DFT results

With DFT-PBEsol, we obtain for ordered Cd0.5Zn0.5Sc2O4 (space group #216) a stiffness matrix element C44 of 79.44 GPa, a ν_VRH of 0.320, a polycrystalline longitudinal sound velocity of 7.215 km/s, a polycrystalline shear wave velocity of 3.716 km/s and a Debye temperature derived from elastic moduli of 535.5 K. Calculations on MgCd3Zn2Te6 (space group P3m1) with SevenNet-l3i5+D3(BJ) (machine-learned potential) yield a stiffness matrix element C44 of 10.52 GPa, a ν_VRH of 0.365, a polycrystalline longitudinal sound velocity of 3.262 km/s, a polycrystalline shear wave velocity of 1.503 km/s and a Debye temperature derived from elastic moduli of 158.2 K. Calculations on TaTi2N3 (space group P-6m2) with MACE-MPA-0 (machine-learned potential) yield a stiffness matrix element C44 of 58.02 GPa, a ν_VRH of 0.315, a polycrystalline longitudinal sound velocity of 7.543 km/s, a polycrystalline shear wave velocity of 3.922 km/s and a Debye temperature derived from elastic moduli of 602.6 K. Calculations on CsCl-type LuAu with DFT-PBEsol yield a stiffness matrix element C44 of 48.09 GPa, a ν_VRH of 0.326, a polycrystalline longitudinal sound velocity of 3.342 km/s, a polycrystalline shear wave velocity of 1.697 km/s and a Debye temperature derived from elastic moduli of 205.1 K. With PET-OMAD-S (machine-learned potential), we obtain for SnGe2SeTe2 (space group P3m1) a stiffness matrix element C44 of 35.67 GPa, a ν_VRH of 0.235, a polycrystalline longitudinal sound velocity of 3.415 km/s, a polycrystalline shear wave velocity of 2.010 km/s and a Debye temperature derived from elastic moduli of 223.1 K. With MEAM (force field), we obtain for Fe3CoNi2 (space group #123) a stiffness matrix element C44 of 85.36 GPa, a ν_VRH of 0.344, a polycrystalline longitudinal sound velocity of 5.791 km/s, a polycrystalline shear wave velocity of 2.821 km/s and a Debye temperature derived from elastic moduli of 418.4 K. Calculations on PbZrO2Se (space group #123) with MACE-MPA-0 (machine-learned potential) yield a stiffness matrix element C44 of 19.79 GPa. Calculations on In2GaPAs2 (space group P-4m2) with PET-MAD-S 1.6+D3(BJ) (machine-learned potential) yield a stiffness matrix element C44 of 42.97 GPa, a ν_VRH of 0.282, a hardness (Vickers, empirical estimate) of 4.883 GPa, a polycrystalline longitudinal sound velocity of 4.492 km/s, a polycrystalline shear wave velocity of 2.475 km/s and a Debye temperature derived from elastic moduli of 280.2 K. Calculations on RbScCuN2 (space group #115) with MACE-MPA-0 (machine-learned potential) yield a stiffness matrix element C44 of 6.12 GPa. Calculations on SnSi5 (space group P3m1) (on the lattice of GeSi5) with GFN1-xTB (tight binding) yield a stiffness matrix element C44 of 25.67 GPa, a ν_VRH of 0.353, a polycrystalline longitudinal sound velocity of 6.688 km/s, a polycrystalline shear wave velocity of 3.190 km/s and a Debye temperature derived from elastic moduli of 379.3 K. Calculations on Fe (space group #225) with DFT-PBEsol (remark: doubtful) yield a stiffness matrix element C44 of 266.1 GPa, a ν_VRH of 0.253, a polycrystalline longitudinal sound velocity of 7.799 km/s, a polycrystalline shear wave velocity of 4.487 km/s and a Debye temperature derived from elastic moduli of 692.0 K. In the lab, Fe (Im-3m) shows a Poisson's ratio of 0.29 (polycrystal, 295 K), a longitudinal speed of sound of 5900 m/s (typical value) and a Debye temperature of 453 K (calorimetric, fitted to heat capacity curve). In the lab, Fe (α, Im-3m) shows a transverse speed of sound of 3.24 km/s (298 K). With PET-MAD-S 1.6 (machine-learned potential), we obtain for W2MoGe3Si3 (space group #107) a stiffness matrix element C44 of 162.2 GPa, a ν_VRH of 0.166, a polycrystalline longitudinal sound velocity of 6.278 km/s, a polycrystalline shear wave velocity of 3.974 km/s and a Debye temperature derived from elastic moduli of 537.9 K.